Computed values

Ag3Sb (Pmm2)
functional: DFT-r2SCAN
cell volume per atom: 19.7 Å³/atom
experiment: volume 18.93 Å³/atom (diffraction)

L12 Ni3Fe (Pm-3m), -1.5% biaxial strain in the (001) plane
functional: DFT (LDA)
total DOS at the Fermi energy: 0.790 states/eV per atom
average v_F: 2.979 10⁵ m/s
electron spin polarization in an energy window around E_F: -61.14 %
highest spin moment of any atom: 2.807 μ_B
experiment: unstrained Fe0.25Ni0.75 (Pm-3m): ordered moment 3.1 μB (single crystal, for Fe, 300 K, atomically ordered, neutron scattering)

ordered Cd0.75Hg0.25Se (P-43m, No. 215)
functional: PET-OMAD-S (machine-learned potential)
longitudinal acoustic velocity (polycrystalline average): 3.368 km/s
transverse sound velocity v_t of the polycrystalline aggregate: 1.541 km/s
θ_D from the mean sound velocity: 169.7 K

Pb2SnS2Te (Imm2)
functional: AM05
formation enthalpy: -0.43 eV per atom

half-Heusler NiTiSi
functional: DFT-PBE
elastic stiffness coefficient c44: 102.7 GPa
ν (Hill average): 0.253
longitudinal acoustic velocity (polycrystalline average): 7.367 km/s
transverse sound velocity v_t of the polycrystalline aggregate: 4.239 km/s
θ_D from the mean sound velocity: 575.6 K

NbHf5C6 (C2/m, No. 12)
functional: DFT-PBE
density of electronic states g(E) within roughly 0.4 eV on either side of the Fermi level: 0.185 states/eV per atom

SnSi11 (Cm, No. 8)
functional: HSE06@PBE
computed band gap E_g: 0.87 eV

MoVTaO8 (Cm, No. 8), at 2.5 GPa
functional: DFT-r2SCAN
computed direct gap E_g,dir: 1.821 eV

AlWNbC (P-6m2, No. 187), at 8 GPa
functional: DFT-PBE
computed band gap E_g: 0.00 eV

BaCl2 (P-3m1)
functional: GW (G0W0 from PBE)
computed band gap E_g: 7.26 eV

BN (P-6m2), -1% uniaxial strain along [11-20]
functional: DFT (LDA)
lowest optical-branch frequency at the BZ center (negative for an imaginary mode): 65.69 cm^-1

ordered NbMoSe3.5Te0.5 (P3m1, No. 156)
functional: PBE+D3(BJ)
calculated density: 6.983 g/cc
mean distance to the closest neighbouring atom: 2.577 angstrom
lattice parameter along the a axis: 3.378 angstrom
c lattice constant: 25.47 angstrom
average distance from the Nb site to its 6 nearest neighbors: 2.585 angstrom

CdCl2 (P-3m1, No. 164)
functional: PBE+D3(BJ)
remark: doubtful
refractive index difference n_e − n_o: -0.177

trigonal Te (P3121)
functional: PBE+D3(BJ)
cell volume per atom: 32.1 Å³/atom
experiment: volume 33.77 Å³/atom (diffraction)

NiS (P4/nmm, No. 129)
functional: PBE+D3(BJ)
density of electronic states g(E) within roughly 0.2 eV on either side of the Fermi level: 1.055 states/eV per atom
average v_F: 3.363 10⁵ m/s
free-carrier plasma energy averaged over all directions: 4.887 eV
intraband plasma frequency ω_p (E ∥ ab): 5.735 eV
c-axis Drude plasma frequency: 2.420 eV
mean ρ_0 × λ over crystal directions: 7.865 10⁻¹⁶ Ω m²

Sb4Se3SI4 (Pm, No. 6), +2% uniaxial strain along [100]
functional: PBE0@PBE
computed direct gap E_g,dir: 2.663 eV